AgIn$_2$SbTe$_2$ in I$\bar{4}$m2 | HSE | calculated least direct gap 0.50 eV
Sr$_6$Si$_2$O in P2$_1$/c | HSE | calculated least direct gap 0.64 eV | calculated band gap with spin-orbit coupling 0.57 eV
SmBi$_3$O$_6$ in R3 | HSE (remark: 4f levels left out) | calculated least direct gap 3.53 eV | calculated band gap with spin-orbit coupling 2.98 eV
chalcopyrite MgSiAs$_2$ | HSE06+D3 | calculated least direct gap 1.68 eV | density 3.74 g/cm³ | energy above competing phases -5 meV/atom; vs experiment: band gap 1.83 eV
Ga$_2$GeO$_5$ in Cmcm | HSE | calculated least direct gap 4.76 eV | calculated band gap with spin-orbit coupling 4.55 eV
Sr2TeS in R-3m | HSE | calculated least direct gap 3.10 eV
cubic LiRhO$_2$ | HSE | calculated least direct gap 3.39 eV | calculated band gap with spin-orbit coupling 3.40 eV
AgMg$_2$InS$_4$ in Cm | HSE | calculated least direct gap 1.74 eV | calculated band gap with spin-orbit coupling 1.71 eV
CsNdO$_2$ in P6$_3$/mmc | HSE (remark: 4f levels left out) | calculated least direct gap 4.32 eV | calculated band gap with spin-orbit coupling 4.20 eV
SrSi2B2O8 in P-1 | HSE | calculated least direct gap 8.37 eV
Cu2Ga2Te3S in C2 | HSE | calculated least direct gap 1.46 eV | calculated band gap with spin-orbit coupling 1.31 eV
ZrNbO$_4$F in Cc | HSE | calculated least direct gap 4.77 eV | calculated band gap with spin-orbit coupling 4.58 eV